Bi₂PdCa (space group P4/nmm, No. 129) / r2SCAN meta-GGA / cell volume per atom: 26.3 Å^3/atom
Rh7Sb (space group Fm-3m) / r2SCAN meta-GGA / cell volume per atom: 14.4 Å^3/atom
IrP₂ (space group P2₁/c, No. 14) / r2SCAN+rVV10 / cell volume per atom: 15.2 Å^3/atom
GaAg₃Mg₂ (space group Cmmm, No. 65) / r2SCAN meta-GGA / cell volume per atom: 17.5 Å^3/atom
ZnRu₂U (space group P4/mmm, No. 123) / r2SCAN meta-GGA / cell volume per atom: 15.7 Å^3/atom
GaZn₂CuS₄ (space group I4̄, No. 82) / r2SCAN meta-GGA / cell volume per atom: 19.1 Å^3/atom; vs measured: GaZn2CuS4 (I-42m): volume 19.03 Å³/atom (299 K, diffraction)
Nd₂NI₃ (space group C2/m, No. 12) / HSE06+D3 / cell volume per atom: 30.7 Å^3/atom
hexagonal Co2Ge (space group P63/mmc) / r2SCAN meta-GGA / cell volume per atom: 11.5 Å^3/atom
Zr₃BS₃ (space group P2₁/m, No. 11) / r2SCAN meta-GGA / cell volume per atom: 19.0 Å^3/atom
Zn₂Si₂As₃P (space group C2, No. 5) / r2SCAN meta-GGA / cell volume per atom: 20.8 Å^3/atom
Al₄ZnS₇ (space group Pmn2₁, No. 31) / r2SCAN+rVV10 / cell volume per atom: 24.1 Å^3/atom
ordered Mg₀.₅Hg₀.₅Te (space group R3m, No. 160) / HSE06+D3 / cell volume per atom: 32.7 Å^3/atom
TaFeSi2 (space group Immm) / r2SCAN meta-GGA / cell volume per atom: 12.9 Å^3/atom
Ti7Nb(CO3)16 (space group P-1) / r2SCAN meta-GGA / cell volume per atom: 11.9 Å^3/atom
chalcopyrite AlCuTe₂ / r2SCAN meta-GGA / cell volume per atom: 27.4 Å^3/atom
GaCd₇ (space group P6̄m2, No. 187) / DFT (PBEsol) / cell volume per atom: 20.6 Å^3/atom